| crystal | symmetry | case | theory | remark | result | measured |
|---|---|---|---|---|---|---|
| ScGa4Al3N8 | Pm | -1% uniaxial strain along [100] | LDA | - | calculated band gap 2.83 eV | - |
| ordered Sb2S0.5Te2.5 | Pm | +1.5% uniaxial strain along [001] | PBEsol+D3(BJ) | - | calculated band gap 0.21 eV | - |
| Ta2HfNbCo6Al2 | P3m1 | - | r2SCAN | doubtful: it includes the strain energy of another functional's geometry | energy of formation -0.26 eV/atom | - |
| Hf5InN6 | C2/m | - | MACE-MPA-0 (machine-learned potential) | - | energy of formation -1.40 eV/atom | - |
| V2GeO | Cmmm | at 4 GPa | LDA | - | density of states within about 0.2 eV of the Fermi level 0.675 states/eV per atom | - |
| HfTaMoC3 | P-3m1 | -2.25% uniaxial strain along [11-20] | PBEsol | - | density of states within about 0.4 eV of the Fermi level 0.340 states/eV per atom; energy relative to the unstrained cell 9.066 meV/atom; uniaxial stress, positive in tension -11.05 GPa | - |
| CdPbSTe | R3m | - | HSE06 | - | calculated band gap 0.74 eV | - |
| NaCo5O3F5 | Cm | +3% uniaxial strain along [010] | SevenNet-0 (machine-learned potential) | not the ground state | energy relative to the unstrained cell 2.198 meV/atom; uniaxial stress, positive in tension 1.947 GPa | - |
| PbGeTe2 | C2/m | on the lattice of SnGeTe2 | RPBE | doubtful: the cell's symmetry or starting geometry may have kept it from a lower structure | calculated band gap 0.41 eV | - |
| BaSrTi2O6 | Pm | at 3 GPa | PBEsol | doubtful | hole mass (harmonic mean over directions) 1.146 m_e | - |
| GaN | P63/mmc | - | PBEsol | - | volume 9.6 Å³/atom | GaN (P63mc): volume 11.52 Å³/atom (diffraction) |
| Al3AsSb2 | P3m1 | +3% uniaxial strain along [11-20] | PET-OMat-S (machine-learned potential) | - | volume 28.3 Å³/atom | - |
| rock-salt ScAs | Fm-3m | - | HSE06 | - | calculated band gap 0.00 eV | band gap 0 eV (metallic, no gap) |
| InAlP2 | P3m1 | - | PBEsol | - | lattice constant a 3.999 Å; lattice constant c 6.585 Å; density 3.710 g/cm³; mean distance to the nearest neighbour 2.412 Å | - |
| TlInAsBr | Fmmm | +1% biaxial strain in the (100) plane | PET-OMat-S (machine-learned potential) | - | energy relative to the unstrained cell 0.702 meV/atom; mean in-plane stress, positive in tension 0.402 GPa | - |
| Zn3BiPAs2 | P-6m2 | - | LDA | - | density of states within about 0.2 eV of the Fermi level 0.156 states/eV per atom | - |
| Ga5AlAs6 | Cm | +1% biaxial strain in the (001) plane | r2SCAN | - | volume 23.1 Å³/atom | - |
| YInB2N4 | R3m | - | PET-OMAD-S+D3(BJ) (machine-learned potential) | - | energy of formation 0.16 eV/atom | - |
| tetragonal perovskite BaTiO3 | - | - | HSE06 | - | calculated smallest direct gap 3.659 eV | smallest direct gap 3.05 eV (tetragonal, single crystal, 298 K, from k^2 extrapolation, optical absorption edge) |
| ordered In0.5Al0.5N | P3m1 | -3% uniaxial strain along [0001] | PBEsol | - | calculated smallest direct gap 1.146 eV | In0.5Al0.5N (alloy, wurtzite, P63mc): optical gap 2.56 eV (film, sputtered on sapphire, degenerate n-type 10^20-10^21 cm-3, Burstein-Moss shifted) |
| In4Al2As5Sb | Cm | - | r2SCAN | - | shortest distance from As to its first shell of neighbours 2.440 Å; longest distance from As to its first shell of neighbours 2.672 Å | - |
| W2Re2SSe7 | P3m1 | - | r2SCAN+D3(BJ) | - | density 9.173 g/cm³; mean distance to the nearest neighbour 2.501 Å; lattice constant a 3.287 Å; lattice constant c 25.63 Å; mean distance from the W site to its 6 nearest neighbours 2.504 Å | - |
| PtAgCuAl | Pmmm | - | r2SCAN | - | energy of formation -0.37 eV/atom | - |
| SrAl2HfO6 | Imm2 | at 3 GPa | GLLB-SC | - | calculated band gap 6.92 eV | - |